{"compound": "RuO2", "space_group": "P4_2/mnm, No. 136", "system": "at 3 GPa", "method": "WC", "theoretical E_gap [eV]": 0.00, "expt.": "RuO2 (rutile, P42/mnm) at ambient pressure: band gap 0 eV (metallic, no gap)"}
{"compound": "GaAlN2", "space_group": "P4/mmm, No. 123", "system": "-2% uniaxial strain parallel to [001]", "method": "HSE06@PBE", "theoretical E_gap [eV]": 2.45}
{"compound": "B3 BeSe", "method": "WC", "theoretical E_gap [eV]": 2.47, "expt.": "band gap 4.2 eV"}
{"compound": "BN", "space_group": "F-43m", "system": "at 2 GPa", "method": "LDA", "theoretical E_gap [eV]": 4.36, "expt.": "BN (zinc blende, F-43m) at ambient pressure: band gap 6.1 eV (indirect)"}
{"compound": "TaWMo2", "space_group": "F-43m", "method": "GGA-PBEsol", "theoretical E_gap [eV]": 0.00}
{"compound": "fluorite-type SnO2", "space_group": "Fm-3m, No. 225", "method": "GGA-PBEsol", "remark": "doubtful: the gap is so narrow that the bands may be crossed or inverted", "theoretical E_gap [eV]": 0.07, "expt.": "SnO2 (P42/mnm): band gap 3.6 eV (bulk)"}
{"compound": "In4P3Sb", "space_group": "P-43m", "method": "PBE0", "theoretical E_gap [eV]": 1.22}
{"compound": "zinc-blende AlAs", "space_group": "F-43m", "system": "-2.4% biaxial strain in the (110) plane", "method": "HSE06@PBE", "theoretical E_gap [eV]": 1.71, "expt.": "unstrained AlAs (F-43m): band gap 2.16 eV"}
{"compound": "FeAs2", "space_group": "Pnnm", "system": "+3% uniaxial strain along [100], other dimensions held", "method": "GW (G₀W₀@PBEsol)", "theoretical E_gap [eV]": 0.35, "expt.": "unstrained FeAs2 (marcasite/loellingite type, Pnnm): band gap 0.2 eV (300 to 550 K, thermal gap, from slope Eg/2kT, resistivity vs temperature)"}
{"compound": "TiSiC2", "space_group": "P-4m2, No. 115", "system": "-3% biaxial (110) strain at constant perpendicular cell length", "method": "GGA-PBE", "theoretical E_gap [eV]": 0.20}
{"compound": "clausthalite (PbSe)", "method": "GW (G₀W₀@PBEsol)", "theoretical E_gap [eV]": 0.59, "expt.": "band gap 0.28 eV (cubic)"}
{"compound": "Mg3ZnSe4", "space_group": "P-43m", "method": "GGA-PBEsol", "theoretical E_gap [eV]": 2.08}
{"compound": "rock-salt CsF", "method": "HSE06@PBE", "theoretical E_gap [eV]": 7.49, "expt.": "band gap 9.8 eV (single crystal, direct)"}
{"compound": "zinc-blende AlP", "system": "biaxial ε_∥ = -2%, (001) plane", "method": "B3LYP", "theoretical E_gap [eV]": 2.91, "expt.": "unstrained AlP (F-43m): band gap 2.52 eV"}
{"compound": "cubic BAs", "system": "+1.5% uniaxial strain parallel to [111]", "method": "HSE06@PBE", "theoretical E_gap [eV]": 1.78, "expt.": "unstrained BAs (cubic (zinc blende), F-43m): band gap 1.82 eV (single crystal, 300 K, UV-visible absorption)"}
{"compound": "Ge5C3", "space_group": "P-43m, No. 215", "method": "HSE06", "theoretical E_gap [eV]": 0.00}
{"compound": "fcc La", "space_group": "Fm-3m, No. 225", "system": "biaxial ε_∥ = -2%, (001) plane", "method": "WC", "theoretical E_gap [eV]": 0.00, "expt.": "unstrained La (Fm-3m): band gap 0 eV (a metal, no gap)"}
{"compound": "Ti2CGa", "space_group": "P63/mmc", "system": "on the lattice of Ti2CSn", "method": "r²SCAN", "theoretical E_gap [eV]": 0.00}
{"compound": "WMoNSi", "space_group": "Pmm2", "system": "on the lattice of WMoCSi", "method": "r²SCAN", "theoretical E_gap [eV]": 0.00}
{"compound": "B1 NaI", "method": "PBE0@PBE", "theoretical E_gap [eV]": 5.41, "expt.": "band gap 5.86 eV"}
{"compound": "antiperovskite K3AuO", "system": "at 1.5 GPa", "method": "GGA-PBEsol", "theoretical E_gap [eV]": 0.39}
{"compound": "Zn2SeTe", "space_group": "P-4m2, No. 115", "system": "at 6 GPa", "method": "LAK", "theoretical E_gap [eV]": 2.04, "expt.": "ZnSe0.5Te0.5 (alloy, F-43m) at ambient pressure: band gap 2.3 eV"}
{"compound": "CaSi2", "space_group": "Fm-3m, No. 225", "method": "vdW-DF-C09", "theoretical E_gap [eV]": 0.00, "expt.": "CaSi2 (6-layer polytype, R-3m): band gap 0 eV (metallic, no gap)"}
{"compound": "NbW3", "space_group": "Pm-3m", "method": "r²SCAN", "theoretical E_gap [eV]": 0.00}